Compound, Space group, System, Method, Remark, Result, measured
HfTi2SiC4, P3m1, "Zr_Ti (site 1 of 2), substitution level 1/8", HSE06 hybrid DFT, -, theoretical largest energy gap near the Fermi level 1.481 eV; theoretical ε(lowest unoccupied) − ε(highest occupied) 1.481 eV, -
rubidium lithium chromium oxide RbLiCrO4, P6_3, "Hg_Li, substitution level 1/6", GW (G0W0 from HSE06), doubtful, theoretical largest energy gap near the Fermi level 2.626 eV, -
zinc blende magnesium telluride, -, -, DFT-LDA, -, theoretical largest energy gap near the Fermi level 2.219 eV; theoretical ε(lowest unoccupied) − ε(highest occupied) 2.219 eV, band gap = 3.6 eV
SrSiO3, Pm-3m, "neutral F interstitial, 40-atom cell", M11, "doubtful: a hybrid seldom loses a moment, so this one has probably kept a false state from its start", theoretical largest energy gap near the Fermi level 5.083 eV; theoretical ε(lowest unoccupied) − ε(highest occupied) 0.000 eV; net spin magnetic moment per cell 0.000 μ_B; maximum spin magnetic moment on a single atom 0.000 μ_B, -
chromium thiochloride (CrSCl), Pmmn, "S_i^×, 24-site supercell", sX-LDA, -, theoretical largest energy gap near the Fermi level 1.111 eV; theoretical ε(lowest unoccupied) − ε(highest occupied) 1.111 eV; net spin magnetic moment per cell 24 μ_B; maximum spin magnetic moment on a single atom 3.452 μ_B, -
Zn2SeTe, R3m, "neutral Te-on-Zn antisite (next to 3 Se and 1 Te), 28-atom cell", DD-RSH-CAM, -, theoretical largest energy gap near the Fermi level 1.664 eV; theoretical ε(lowest unoccupied) − ε(highest occupied) 1.664 eV, "undoped ZnSe0.5Te0.5 (alloy, F-43m): band gap = 2.12 eV"
magnesium fluorotitanate (MgTiF6), R-3, -, HSE06 hybrid DFT, -, theoretical largest energy gap near the Fermi level 6.942 eV; theoretical ε(lowest unoccupied) − ε(highest occupied) 6.942 eV, -
bridgmanite (magnesium metasilicate), Pnma, -, GW (G0W0 from r²SCAN), -, theoretical largest energy gap near the Fermi level 9.124 eV; theoretical ε(lowest unoccupied) − ε(highest occupied) 9.124 eV, "MgSiO3 (enstatite, Pbca): band gap = 8.8 eV (300 K, normal-incidence specular reflectance)"